Computed values

According to r²SCAN+rVV10, the (112) surface of ZnBeTe2 [P-4m2] has an ionization potential of 5.45 eV.
According to Boltzmann equation in r²SCAN+U, Mo$_2$O$_3$ [R-3c] (remark: without scattering by spins) has a lattice thermal conductivity anisotropy κ$_{max}$/κ$_{min}$ at 300 K (r2SCAN+U, BTE) of 1.66, a κ$_{lat}$ along the lowest-conductivity axis (T = 300 K, BTE, r²SCAN+U) of 23.68 W/m·K and an average lattice thermal conductivity at 300 K from the Boltzmann transport equation with r2SCAN+U of 28.88 W/m·K.
At the DFT (r2SCAN) level, HfZr4N4 [C2/m] shows a volume per atom of 13.3 Å3/atom.
At the r²SCAN+U level, Tm$_2$CuO$_4$ [P2$_1$/c] shows a modulus of rigidity (G) of 67 GPa and a Young's modulus E of 177 GPa.
According to a thermal average over PBEsol's bands (fitted to HSE06's, with spin-orbit coupling), Cs$_2$Ag$_2$HfS$_4$ [C222] has a m*$_{cond}$ (electrons, HSE06 bands) of 0.475 m_e and a hole conductivity effective mass (HSE06 bands) of 0.955 m_e.
According to DD-RSH-CAM with spin-orbit coupling, CdC$_2$O$_4$ [P2$_1$/c] has a calculated band gap of 7.49 eV.
Experimentally, Mg2Ge (Fm-3m) has a thermal conductivity of 0.0628 W/(cm K). According to Slack's formula on r²SCAN's elastic constants, antifluorite Mg$_2$Ge has a lattice thermal conductivity at 300 K from the Slack model of 48.4 W/m·K.
At the HSE06, on the structure from r²SCAN+rVV10, of the electrons alone, at long wavelengths level, BaBS$_3$ [P2$_1$/c] shows a birefringence Δn calculated with HSE06 of 0.442 and an index of refraction calculated with HSE06 of 1.995.
According to hybrid DFT (HSE06), Ca$_2$MgWO$_6$ [P2$_1$/c] has a calculated smallest direct band-gap energy E$_g$,dir of 4.97 eV and a calculated band-gap energy (incl. SOC) of 4.82 eV.
According to r²SCAN+rVV10, K$_3$In$_4$Bi$_4$ (100) [Immm] has a surface energy per unit area of 0.40 J m-2.
At the DFT (r2SCAN) level, Th$_3$In$_2$C (100) [Cmmm] shows a work function Φ of 3.09 eV.
At the DFT (r2SCAN) level, Cu2HgSiTe3S [Cm] shows a max. principal κ$_L$ (300 K, BTE, r2SCAN) of 1.20 W/m·K.
According to Ziman's formula (on r²SCAN's electron-phonon coupling, with PBEsol's spin-orbit correction), Hf2BN [Cmcm] has a d ln ρ$_e$-ph/dT at T = 300 K (r2SCAN, SOC-corrected where applicable) of 0.419 % per K.
According to DFT (PBEsol), Bi24V2O41 [P222] has a ΔH$_f$ of -1.39 eV/atom.
When YAg (Pm-3m) is measured, the formation enthalpy is -53.6 kJ/mol. According to DFT (r2SCAN), B2 YAg has a ΔH$_f$ of -0.32 eV/atom.
According to r²SCAN+rVV10, RbLiZnO$_2$ [I-4m2] has an a-axis lattice thermal conductivity at 300 K (r2SCAN, phonon BTE) of 5.72 W/m·K, a lattice contribution to the thermal conductivity along b at 300 K (Boltzmann transport, r2SCAN meta-GGA) of 5.72 W/m·K, a κ$_{ph}$ ∥ c (300 K, BTE, r2SCAN) of 1.90 W/m·K, a phonon mean free path at 50% cumulative lattice thermal conductivity at 300 K (BTE, r2SCAN) of 8.5 nm, a κ$_L$ (avg., isotopically pure, 300 K, r2SCAN-BTE) of 4.52 W/m·K and a relative weight of four-phonon processes in the scattering of heat-conducting phonons at 300 K (r2SCAN Boltzmann transport) of 17.1 %.
According to r²SCAN+rVV10, hexagonal antiperovskite Ba$_3$BiN (11-20) has a surface energy per unit area of 0.69 J m-2.
According to DFT (r2SCAN), BaIn$_2$P$_2$ (001) [P2$_1$/m] has a surface energy per unit area of 0.43 J m-2.
According to DFT (r2SCAN), KMgAsO$_4$ [Pna2$_1$] has a net magnetization of 0.00 μ_B/atom.
According to r²SCANh, BaLu$_2$O$_4$ [Pnma] has a calculated smallest direct band-gap energy E$_g$,dir of 4.46 eV, a ρ of 8.84 g cm⁻³ and an energy relative to competing phases of -3 meV/atom.
According to DFT (r2SCAN), Ba$_2$Sn$_3$O$_8$ [P6$_3$mc] has a volume per atom of 16.9 Å3/atom.
According to vdW-DF3-opt2, Cu$_2$Sn [P6$_3$/mmc] has a ΔH$_f$ of 0.16 eV/atom.
At the r²SCAN+rVV10 level, CaPb3Se4 [Cmmm] shows a volume per atom of 28.3 Å3/atom.
At the hybrid DFT (HSE06) level, beta-Sr$_2$SiO$_4$ [P2$_1$/c] shows an electronic dielectric constant of 2.97, a lowest Γ-point optical vibrational wavenumber of 69 cm⁻¹ and a highest zone-centre vibrational frequency including the LO shift of 1031 cm⁻¹.
When Gd4TiO4Se4 (C2/m) is measured, the band gap is 0.38 eV (polycrystal, transport gap). At the hybrid DFT (HSE06) level, Gd$_4$TiO$_4$Se$_4$ [C2/m] shows a calculated band gap of 1.31 eV.
According to r²SCAN+rVV10, Ga$_4$GeSb$_2$Te [I-42m] has an a-axis lattice thermal conductivity at 300 K (r2SCAN, phonon BTE) of 14.02 W/m·K, a lattice contribution to the thermal conductivity along b at 300 K (Boltzmann transport, r2SCAN meta-GGA) of 14.02 W/m·K, a κ$_{ph}$ ∥ c (300 K, BTE, r2SCAN) of 12.33 W/m·K, a phonon mean free path at 50% cumulative lattice thermal conductivity at 300 K (BTE, r2SCAN) of 125.4 nm, a κ$_L$ (avg., isotopically pure, 300 K, r2SCAN-BTE) of 13.75 W/m·K and a relative weight of four-phonon processes in the scattering of heat-conducting phonons at 300 K (r2SCAN Boltzmann transport) of 11.4 %.
According to DFT (r2SCAN), Ag$_2$InAlSe$_2$S$_2$ [C2] has a max. principal κ$_L$ (300 K, BTE, r2SCAN) of 0.64 W/m·K.
At the DFT (r2SCAN) level, CoCuAl$_3$ [P3m1] (wavelength: 633, thickness: 10) shows a plasma energy (minimum over polarisation directions) of 3.82 eV, an intermediate principal plasma energy normalized to the largest of 1, a reflectance (633 nm) of 37 %, a Q$_{LSP}$ (−ε′/ε″) at 633 nm of 0.00, a perceptual lightness L* of 69 and a CIELAB a* of 1.
At the HSE06+D3 level, COS [R3m] shows a net magnetization of 0.00 μ_B/atom.
According to DFT (r2SCAN), ZnNi$_2$O$_4$ [I4$_1$/amd] (remark: the magnetic order is undecided) has a largest local moment of 0.86 μB, a spontaneous magnetization of 0.34 T, a modulus of the electron spin polarization P(E$_F$) of 100 % and a FM stabilisation energy against the most favourable competing order of 5 meV per magnetic atom.
At the DFT (r2SCAN) level, Ca$_2$Si$_3$O$_8$ [C2/m] shows a net magnetization of 0.00 μ_B/atom.
According to DD-RSH-CAM, SmAlO$_3$ perovskite (remark: 4f levels left out) has a calculated bandgap difference (lowest direct − fundamental, DD-RSH-CAM) of 0.02 eV.